Computed values

AlCH (space group #129)
functional: HSE06
computed electronic band gap: 1.72 eV

SrNiSb (space group #109)
functional: r²SCAN
density: 5.97 g/cm3
signed distance to the hull of all other phases (positive above): 78 meV atom⁻¹
atomization energy per atom: 3.70 eV atom⁻¹
electronic density of states at the Fermi level N(EF): 0.56 per eV per atom

LaNiAs (space group #187)
functional: phonons alone in r2SCAN, at 300 K
electron mean free path λ at room temperature (r2SCAN): 7.3 nm

TiNi2Si2 (space group I4/mmm)
functional: r²SCAN
remark: the magnetic order is undecided
net magnetic moment μ: 0.07 Bohr magnetons per atom

AuBI₄ (space group #112), temperature: 300, bands: hse06, carriers: holes, doping: 19
functional: derived from HSE06 and from r2SCAN's bands fitted to HSE06's (with spin-orbit coupling)
computed energy gap including spin-orbit interaction: 2.80 eV

CaSn (space group #63)
functional: r²SCAN
photon-energy span of the optically clear window above the lowest-lying plasmon mode: 0.00 eV
spectral width of the hyperbolic region: 0.02 eV
chroma C*: 1
CIELAB lightness: 74
a* value: 0.00
colour coordinate b*: 0.00

YZr₂H₃ (space group #129)
functional: r²SCAN
remark: the magnetic order is undecided
maximum magnetic moment on an individual atom: 0.30 μB
Js: 0.00 T
absolute value of the spin polarization at EF: 0.0 %
energy gain of the FM state over the most stable alternative spin configuration: -1 meV per magnetic atom

Nd3TiAs5 (space group P63/mcm)
functional: r2SCAN+rVV10
remark: 4f moments left out
net magnetic moment μ: 0.00 Bohr magnetons per atom

AlSnSbO6 (space group P312)
functional: r²SCAN
signed distance to the hull of all other phases (positive above): 44 meV atom⁻¹

B1 NbO
functional: r²SCAN
net magnetic moment μ: 0.00 Bohr magnetons per atom

YMo₂Al₄ (space group #139)
functional: r²SCAN
volume per atom: 17.2 Å3/atom

SrLaTi2O6 (space group I-42m)
functional: r²SCAN
formation energy from the elements: -3.51 eV atom⁻¹

YZrS (space group #129)
functional: r²SCAN
volume per atom: 22.6 Å3/atom

K₃Cu₃P₂ (space group #166), temperature: 300, doping: 20
functional: r2SCAN's bands with HSE06's correction to the gap (without spin-orbit coupling)
computed signed gap of the bands employed (below zero for overlapping bands): 2.08 eV

Na₂GeS₃ (space group #62)
functional: r²SCAN
formation energy from the elements: -0.94 eV atom⁻¹

Mg₂In (space group #139)
functional: PBEsol
net magnetic moment μ: 0.00 Bohr magnetons per atom

rutile RuO₂
functional: r²SCAN
spectral width of the hyperbolic region: 0.00 eV
chroma C*: 21
CIELAB lightness: 66
a* value: 7
colour coordinate b*: 19
minimum plasma frequency over polarization directions: 2.77 eV

CdAs (space group #61)
functional: r2SCAN+D4
⁷⁵As NQR frequency: 59.3 MHz

Ba3Ga2TiO8 (space group Pc)
functional: r²SCAN
computed electronic band gap: 2.67 eV

Lu₂BN₂ (space group #63)
functional: r²SCAN
formation energy from the elements: -1.70 eV atom⁻¹

PtPo (space group #194)
functional: r2SCAN+rVV10
volume per atom: 23.4 Å3/atom

Na2LiAlF6 (space group Ibca)
functional: r2SCAN+rVV10
low-frequency dielectric constant: 8.9

YRh₆Ge₄ (space group #187)
functional: r²SCAN
spectral width of the hyperbolic region: 0.00 eV
chroma C*: 2
CIELAB lightness: 76
a* value: 2
colour coordinate b*: 0.00
minimum plasma frequency over polarization directions: 2.96 eV

NiAs-type TiSb
functional: r2SCAN+rVV10
volume per atom: 21.8 Å3/atom
measured: volume = 22.91 Å³/atom (diffraction)

MoFeP (space group #62)
functional: r²SCAN
computed electronic band gap: 0.00 eV

HgIF (space group #160)
functional: HSE06
computed electronic band gap: 3.01 eV

Hg3(SCN)2 (space group C2/m)
functional: r2SCAN+D4
density: 6.06 g/cm3
signed distance to the hull of all other phases (positive above): 343 meV atom⁻¹

ordered CdSe₀.₅S₀.₅ (space group #26)
functional: HSE06
computed electronic band gap: 1.79 eV

MgNiZnAl (space group #216)
functional: r²SCAN
formation energy from the elements: -0.20 eV atom⁻¹

Y₃Zn₁₁ (space group #71)
functional: r2SCAN+rVV10
volume per atom: 17.2 Å3/atom

KNi₂In₉ (space group #191)
functional: PBEsol
volume per atom: 23.5 Å3/atom
measured: volume = 23.64 Å³/atom (293 K, diffraction)

AlTaO4 (space group P3121)
functional: r2SCAN+rVV10
volume per atom: 16.6 Å3/atom
measured: AlTaO4 (C2/m): volume = 11.73 Å³/atom (diffraction)